First-principles data

Crystal  Symmetry  Theory  V/N [A^3/atom]  observed
tetragonal Bi<sub>15</sub>Mn<sub>7</sub>Ca<sub>38</sub>N<sub>15</sub>  P4/mmm  GGA-PBEsol  21  -
hexagonal scandium fluoride  P6<sub>3</sub>22  r²SCAN  14  ScF3 (Pm-3m): volume 16.15 Å³/atom (300 K, diffraction)
orthorhombic NbAuMnS<sub>4</sub>  I222  HSE06+D3  23  -
tetragonal RuFe<sub>3</sub>Sr<sub>2</sub>Si<sub>4</sub>  P4/nmm  r²SCAN  18  -
MnSb2Se5  P63/mmc  r2SCAN+rVV10  26  -
tetragonal Bi<sub>3</sub>PbPt<sub>4</sub>HfY<sub>3</sub>  P-4m2  r²SCAN  24  -
trigonal strontium iodide  P-3m1  r2SCAN+rVV10  45  SrI2 (Pbca): volume 41.45 Å³/atom (diffraction)
tetragonal SnHfMg<sub>2</sub>N<sub>4</sub>  I-4  r2SCAN+rVV10  14  -
triclinic CdIrFe<sub>3</sub>  P-1  r²SCAN  15  -
orthorhombic CrGaGeS<sub>5</sub>  Pmn2<sub>1</sub>  r2SCAN+rVV10  22  -
PtGa  P213  r²SCAN  15  -
hexagonal Nb<sub>3</sub>C<sub>2</sub>Sb  P6<sub>3</sub>/mmc  r²SCAN  14  -